DFT results

Calculations on KGaSiS$_{4}$ (space group I$\bar{4}$, No. 82) with BEEF-vdW yield a volume of 26 Å³ per atom.
With MEAM (force field), we obtain for Mn3Fe2Ni2 (space group Imm2) (at 20 GPa) a volume of 11 Å³ per atom.
Calculations on Zr$_{2}$Fe$_{8}$SiGe$_{3}$ (space group Amm2, No. 38) (spin-restricted) with DFT-PBEsol yield a volume of 13 Å³ per atom.
Calculations on In$_{3}$Se$_{4}$ (space group R$\bar{3}$m, No. 166) with r²SCAN+D3(BJ) yield a volume of 25 Å³ per atom.
With DFT (LDA), we obtain for Mg$_{4}$Pt$_{2}$GaGe (space group P$\bar{6}$m2, No. 187) a volume of 17 Å³ per atom.
Calculations on Lu4AuCu2Ga (space group R-3m) with r²SCAN+SOC yield a volume of 20 Å³ per atom.
With r²SCAN+D3(BJ), we obtain for W$_{3}$TiSe$_{8}$ (space group P$\bar{6}$m2, No. 187) a volume of 21 Å³ per atom.
With DFT-PBEsol, we obtain for rhombohedral double perovskite Ba$_{2}$BiTaO$_{6}$ a volume of 16 Å³ per atom.
Calculations on Si$_{3}$Bi$_{4}$ (space group P$\bar{4}$3m, No. 215) with DFT-r2SCAN yield a volume of 31 Å³ per atom.
With DFT-HSE06, we obtain for Pb$_{4}$MgS$_{2}$Se$_{3}$ (space group R$\bar{3}$m, No. 166) a volume of 26 Å³ per atom.
With r²SCAN+D3(BJ), we obtain for S (space group P2$_{1}$/c, No. 14) (-1.2% uniaxial deformation along [001]) a volume of 25 Å³ per atom. Measurements on unstrained S (Fddd) find a volume of 25.76 Å³/atom (298 K, diffraction).
Calculations on SrMg3PbN4 (space group P1) (P1 order with 46% unlike pairs) with DFT-PBEsol (remark: doubtful: it relaxed to a cell whose proportions differ from the given one's by over 8%) yield a volume of 15 Å³ per atom.
With SOGGA, we obtain for full-Heusler TiRu$_{2}$Al a volume of 14 Å³ per atom.
Calculations on Rb2ZnCl2Br2 (space group I4/mmm) with DFT (LDA) yield a volume of 28 Å³ per atom.
Calculations on 1T-WS$_{2}$ with r²SCAN+rVV10 yield a volume of 18 Å³ per atom. As measured, WS2 (R3m) has a volume of 17.74 Å³/atom (diffraction).
Calculations on Ge$_{5}$Si$_{4}$C (space group Imm2, No. 44) (ε$_{biax}$ = +1.5% in the (001) plane) with MACE-MPA-0 (machine-learned potential) yield a volume of 20 Å³ per atom.
Calculations on Ta3Nb2Rh (space group P4/mmm) (-1.5% biaxial strain in the (001) plane) with DFT-r2SCAN yield a volume of 17 Å³ per atom.
Calculations on La$_{2}$Rh$_{4}$FeP$_{3}$ (space group P$\bar{4}$m2, No. 115) with HSE03 yield a volume of 17 Å³ per atom.
With DFT-HSE06, we obtain for AuAg (space group R$\bar{3}$m, No. 166) a volume of 18 Å³ per atom.
With BEEF-vdW, we obtain for PdSnS (space group Pca2$_{1}$, No. 29) a volume of 21 Å³ per atom.
With rMS-RPBEl, we obtain for Mg$_{5}$Cd (space group Amm2, No. 38) a volume of 23 Å³ per atom.
With MACE-MPA-0 (machine-learned potential), we obtain for Mn$_{2}$GeSe$_{4}$ (space group I$\bar{4}$2m, No. 121) (-0.8% uniaxial deformation along [001]) a volume of 26 Å³ per atom. In the lab, unstrained Mn2GeSe4 (Pnma) shows a volume of 23.35 Å³/atom (diffraction).
With DFT-r2SCAN, we obtain for Ta2Zn (space group Fmmm) a volume of 17 Å³ per atom.
Calculations on Pd$_{3}$In (space group Pm$\bar{3}$m, No. 221) with PET-OMAD-S (machine-learned potential) yield a volume of 16 Å³ per atom.